DFT results

PET-MAD-S 1.6 (machine-learned potential) predicts that TaWSi4 [C2/m, #12] has a formation energy from the elements of -0.34 eV/atom.
PBEsol predicts that Ta2Nb3WC6(100) [C2/m, #12] (4.7 Å thick) has an electronic density of states near the Fermi level (within about 0.2 eV) of 0.616 states/eV per atom.
PBE gives FeCu(110) [P4/mmm, #123] (8.7 Å thick) a total magnetic moment per atom of 1.42 Bohr magnetons per atom.
PBEsol gives an ultrathin sheet of MoW3S4Te4 a calculated energy band gap of 1.08 eV.
PET-OMat-S+D3(BJ) (machine-learned potential) predicts that SrAlInS4 [Ama2, #40] has a transverse elastic wave velocity in the polycrystal of 2.549 km/s and an elastic Debye temperature θ_D of 291.9 K.
PBE gives a neutral Nb vacancy defect in Nb2AlC MAX phase (simulation box of 32 atoms) an electronic density of states near the Fermi level (within about 0.4 eV) of 0.402 states/eV per atom.
PBE predicts that the (100) surface of In3As2Sb [Imm2] (8.9 Å film) has a specific surface energy of 0.39 J m-2.
PBE+D3 predicts that an ultrathin sheet of 2H-tin disulfide (1 ML) has an EA of 5.57 eV. Experiment gives SnS2 (P-3m1) an electron affinity of 4.16 eV (single crystal, 300 K, slight surface contamination, possible band bending, XPS and IPES).
PBEsol predicts that a neutral As vacancy defect (site 3 of 3) in Al2PAs [Cm, #8] (simulation box of 48 atoms) (remark: doubtful: the moment doesn't fit the electron count, so bands are partly filled on this k-mesh) has a net magnetic moment of the simulation cell (spin only) of 0.834 μ_B and a maximum local spin moment of 0.043 μ_B.
LDA predicts that rhombohedral chromium(III) chloride has a total magnetic moment per atom of 0.75 Bohr magnetons per atom. Experiment gives it a saturation moment per atom of 0.72 μB (in a saturating field, magnetometry).
AM05 predicts that InGaS3(010) [Cc, #9] (10.0 Å thick) has a VBM depth below vacuum of 5.43 eV.
optB86b-vdW predicts that Sn2Pt2S2SbSe5 [P3m1] (middle pair) has an electronic density of states near the Fermi level (within about 0.4 eV) of 0.332 states/eV per atom.
SevenNet-l3i5 (machine-learned potential) predicts that the (101) surface of FeO [P42/mmc] (7.3 Å film) (remark: not the ground state) has a specific surface energy of 0.80 J m-2.
r2SCAN+rVV10 predicts that I on the S site (next to 3 Pt) in SnPtS4 [P-3m1, #164] (1-in-16 replacement) (remark: doubtful: the moment doesn't fit the electron count, so bands are partly filled on this k-mesh) has a net magnetic moment of the simulation cell (spin only) of 0.812 μ_B and a maximum local spin moment of 0.161 μ_B.
r²SCAN predicts that a neutral O vacancy defect in pyrite-type ruthenium dioxide (simulation box of 24 atoms) has an electronic density of states near the Fermi level (within about 0.4 eV) of 0.558 states/eV per atom.
PBEsol predicts that PdPtSbBi(11-20) [P3m1, #156] (8.4 Å thick) has an E_vac − E_F of 4.38 eV.
PBE0@PBE gives Ga4AlSb5 [Imm2, #44] a calculated energy band gap of 1.43 eV. Measurements on Al0.2Ga0.8Sb (alloy, F-43m) find a band gap of 0.94 eV (300 K, cast ingot, p-type 8.6e17 to 2.8e18 cm-3, optical).
mBJ predicts that Se on the P site in cubic aluminum phosphide (1-in-16 replacement) has a calculated largest energy gap near the Fermi level of 2.158 eV and a calculated highest occupied to lowest unoccupied eigenvalue gap of 0.000 eV. In the lab, undoped AlP (F-43m) shows a band gap of 2.45 eV (300 K, indirect).
PBE gives neutral antisite C on the N sublattice in calcium cyanamide (CaCN2) [R-3m, #166] (simulation box of 32 atoms) a mean outward displacement of first-shell atoms from the defect site of 0.107 Å and a largest displacement of a host atom of 0.114 Å.
PBEsol gives an ultrathin sheet of NbSSe (remark: doubtful) an E_vac − E_F of 5.67 eV.
PBE gives wurtzite SiGe(10-10) (16.9-Å-thick slab passivated with hydrogen) an EA of 3.65 eV.
PBEsol gives the (100) surface of YNi2P2 [I4/mmm] (3.8 Å film) a mean NN distance of 2.298 Å, a film thickness (nucleus to nucleus) of 2.167 Å and a smallest interatomic separation of 2.192 Å.
PBE predicts that anatase-type zirconia(110) (5.6 Å thick) has a specific surface energy of 1.34 J m-2. Experiment gives ZrO2 (amorphous) a mean surface energy of 0.7 J/m² (surface enthalpy, derived from calorimetric data).
r²SCAN gives rhombohedral lanthanum aluminate (remark: doubtful: it includes the strain energy of another functional's geometry) a formation energy from the elements of -3.69 eV/atom. Experimentally, it has a formation enthalpy of -3588 kJ/mol for La2Al2O6 (298 K).